Calculated properties

BaPtSn3 [I4mm] by DFT-r2SCAN → E_f -0.73 eV per atom
CaO3Pb2 [I4/mmm, No. 139] by DFT-r2SCAN → E_f -1.77 eV per atom
Ca2HgAsP [Cmc21] by DFT-HSE06 → E_f -0.95 eV per atom
Cs3InF6 [Fm-3m] by DFT-r2SCAN → E_f -2.96 eV per atom
wurtzite lithium fluoride by r²SCAN+rVV10 → E_f -3.16 eV per atom [measured: LiF (Fm-3m): formation enthalpy -616.9 kJ/mol (298 K, NIST-JANAF thermochemical tables)]
D024 Pt3Ti [P63/mmc, No. 194] by DFT-r2SCAN → E_f -0.92 eV per atom
BiRuTh [F-43m, No. 216] by DFT-PBE → E_f -0.39 eV per atom
K2NiS2 [Ibam, No. 72] by r²SCAN+rVV10 → E_f -1.00 eV per atom
MoB2 [P63/mmc] by DFT-r2SCAN → E_f -0.35 eV per atom [measured: MoB2 (phase not stated): formation enthalpy -23 kcal/mol (298 K)]
B2Se4Ta [P3m1, No. 156] by DFT-r2SCAN → E_f -0.50 eV per atom
Cd2KPd2 [I4/mmm, No. 139] by DFT-r2SCAN → E_f -0.18 eV per atom
PbHfF6 [Cmme] by DFT-r2SCAN → E_f -3.57 eV per atom
titanium disulphide [R-3m, No. 166] by vdW-DF3-opt2 → E_f -1.37 eV per atom [measured: TiS2 (P-3m1): formation enthalpy -407.1 kJ/mol (298 K)]
CuHgSCl [Pmma] by r²SCAN+D4 → E_f -0.50 eV per atom
lithium boronitride [C2/m, No. 12] by r²SCAN+rVV10 → E_f -0.96 eV per atom [measured: Li3BN2 (phase not stated): formation enthalpy -534.5 kJ/mol (298 K, oxide melt solution calorimetry)]
AgBiSCl2 [Cmcm] by r²SCAN+rVV10 → E_f -0.80 eV per atom